Computed values

Crystal, Symmetry, System, Theory, Computed band gap [eV], expt.
GaScN2, R-3m, -, SCAN, 1.9, -
rock-salt silver chloride, Fm-3m, -, HSE06@PBE, 2.4, "band gap = 3.2 eV (rock-salt, 300 K, indirect)"
hafnium silicate, Cmmm, -, HSE06@PBE, 3.7, HfSiO4 (amorphous): band gap = 6.0 eV
NbTaNaKO6, R3m, -, HSE06@PBE, 4.0, -
hafnium disulfide, -, atomically thin sheet, GGA-PBEsol, 1.1, -
Si2CGe (010), Cm, 5.1 Å film, LDA, 0.0, -
SnCN2H5I3, Amm2, -, HSE06@PBE, 0.8, -
SnSb, I-4m2, "(100) surface, 8.9 Å film", GGA-PBEsol, 0.0, "bulk SnSb (alloy, R-3m): band gap = 0 eV (metallic, no gap)"
Sn2S3Se, Pmc2_1, "atomically thin sheet, 2 layers", rSCAN, 1.2, -
Mg3Pb2SnSe6 (010), C2/m, 18.5 Å film, r²SCAN, 0.7, -
Sc2InN3 (10-10), P-3m1, 8.4 Å film, GGA-PBE, 0.2, -
W2MoS3Se3, Cm, "sheet, 2 layers", PBE+D3(BJ), 1.2, -
hexagonal zinc telluride (10-10), P6_3mc, 11.1 Å film, PBE0@PBE, 3.3, "ZnTe (P63mc): band gap = 2.3 eV (nanostructure, micro-photoluminescence of single nanowires at room temperature)"
InAl2As3, I-4m2, -, PBE0@PBE, 2.6, -
quartz (silica), P3_221, -, r²SCAN+D4, 6.3, "band gap = 9.0 eV (quartz, approximate)"
BiCs3SbBr9, P3m1, -, GGA-PBEsol, 2.1, -
Ge5SSe2Te2 (010), Cm, 4.0 Å film, GGA-PBEsol, 0.9, -
rhodium monoboride (10-10), P6_3/mmc, 5.8 Å film, r²SCAN, 0.0, -
GeSi2N4 (010), P2_1/m, 4.4 Å film, HSE06@PBE, 1.8, -
Mg3STe2 (11-20), P-3m1, 10.0 Å film, HSE06, 1.2, -
BaPbSr2HF7, Pm, -, HSE03, 4.8, -
SiGe (001), Pmma, "22.4 Å film, hydrogen-capped", HSE06@PBE, 1.3, "Si0.5Ge0.5 (alloy, amorphous): optical gap = 1.43 eV (film, hydrogenated a-Si,Ge:H, about 50 at.% Ge, magnetron sputtered, Tauc plot)"
Ir3CaSrO8, R3m, -, GGA-PBEsol, 0.0, -
MoWS6, P4cc, -, TPSS, 0.9, -